DFT results

compound; symmetry; case; experiment; theory; remark; result
Br3KSr; R-3, No. 148; -; -; r2SCAN+rVV10; -; "density 3.19 g/cm³; energy above competing phases 47 meV/atom; cohesive energy 3.68 eV/atom"
(110) InMg2N4Sb surface; Pmn21, No. 31; -; -; DFT (r2SCAN); -; surface energy 1.42 J/m²
Mg2FeH6; Fm-3m; -; bulk modulus 75.4 GPa (powder, high-pressure synchrotron X-ray diffraction); DFT (r2SCAN); -; bulk modulus 85 GPa
AsBrF8O; Pna21, No. 33; -; -; r2SCAN+rVV10; -; bulk modulus 16 GPa
CaF6FeLi; P-31c, No. 163; -; -; r2SCANh; -; energy of formation -3.38 eV per atom
(114) D022 Pt3V surface; I4/mmm, No. 139; -; -; DFT (r2SCAN); -; surface energy 2.14 J/m²
B3Mn5; I4/mcm, No. 140; -; -; PBEsol+DMFT at 600 K with a fixed double counting, paramagnetic; -; "paramagnet's gap by DMFT 0.0 eV; mass enhancement by DMFT 2.67; electronic heat capacity coefficient γ by DMFT, per formula unit 75.7 mJ/(mol K²); largest instantaneous local moment along one axis by DMFT 2.28 μB; paramagnet's largest lasting local moment along one axis by DMFT 1.20 μB"
(110) Ag7Hg2Mg3 surface; P4/mmm, No. 123; -; -; DFT (r2SCAN); -; work function 4.24 eV
CSTi3; Cmcm, No. 63; -; -; DFT (r2SCAN); -; net moment 0.00 μB per atom
SrTe3O8; P42/m; -; -; diffusion Monte Carlo on cohesion (with LDA's fixed nodes, against r2SCAN); -; correction by diffusion Monte Carlo to the cohesive energy -0.25 eV per atom
BCaNNi; P4/nmm, No. 129; -; -; DFT (r2SCAN); -; energy of formation -0.98 eV per atom
Ag2O6TeZr; R-3, No. 148; -; -; DFT (r2SCAN); -; "shear modulus 74 GPa; Young's modulus 195 GPa"
hausmannite (Mn3O4); -; -; saturation moment per atom 0.264 μB (body-centred tetragonal, 0 K); r2SCAN+U; -; net moment 0.00 μB per atom
OTi; P-62m, No. 189; -; OTi (α): formation enthalpy -519 kJ/mol (298 K); the RPA on formation and cohesion (on r2SCAN's orbitals); from hcp Ti; formation energy by the RPA -2.71 eV per atom
SbTiZr; I4/mmm, No. 139; without spin polarization; -; DFT (r2SCAN); -; "density 7.01 g/cm³; states at Fermi level 0.562 per eV per atom"
(121) La2O5Pd2 surface; P42/m, No. 84; -; -; r2SCAN+rVV10; -; surface energy 1.42 J/m²